Computed values

[rev-vdW-DF2] ordered NbSe1.5Te0.5 in #156, substitutional Bi impurity at the Se site (site 3 of 3), 8.33% Bi-doped (remark: doubtful: the average over energy may be far from the value at the Fermi level itself, and can even change the other way): DOS near EF (about ±0.4 eV) = 0.703 states/eV per atom
[DFT-PBE] C54 TiSi2(001), d_slab = 6.4 Å: vacuum work function = 3.79 eV [experiment: TiSi2 (Fddd): work function 3.95 eV]
[PBE+D3] zinc-blende CdS in F-43m, (110) surface, 6.2 Å film: E_vac − E_CBM = 4.11 eV [experiment: CdS (P63mc): electron affinity 4.8 eV (single crystal, photoemission)]
[MS2] CaN2 in #139: DOS near EF (about ±0.4 eV) = 0.454 states/eV per atom
[MEAM (force field)] Rh(110), d_slab = 4.0 Å: surface energy σ = 2.80 J m⁻²
[DFT-PBE] Ga3AsSb2 in #156, substitutional Ge impurity at the Ga site (next to 4 Sb), substituted fraction x = 1/12: DOS near EF (about ±0.4 eV) = 0.126 states/eV per atom
[PET-OMAD-S (machine-learned potential)] Ti2ZrCN2 in I4/mmm: G_VRH = 158.4 GPa, VRH Young's modulus = 391.1 GPa, single-crystal elastic constant C11 = 441.4 GPa, single-crystal elastic constant C12 = 175.0 GPa, single-crystal elastic constant C13 = 99.98 GPa, single-crystal elastic constant C33 = 582.0 GPa
[SCAN] cotunnite-type CaH2(010) in #62, d_slab = 5.3 Å: E_vac − E_CBM = 0.83 eV
[HSE06@PBE] wurtzite MgSe(11-20) in #186, d_slab = 4.2 Å: calculated electronic band gap = 4.04 eV [experiment: bulk MgSe (zinc blende, F-43m): band gap 4.05 eV (300 K)]
[DFT-r2SCAN] CoNiGeSi in Pmc21, (010) surface, 5.8 Å film: vacuum work function = 4.33 eV
[DFT-PBE] CuPt-ordered GaAlAs2 in R3m, (11-20) surface, 16.0 Å film: calculated minimum direct energy gap = 1.281 eV
[MACE-MPA-0 (machine-learned potential)] Sc2CO in #187: formation enthalpy = -1.87 eV per atom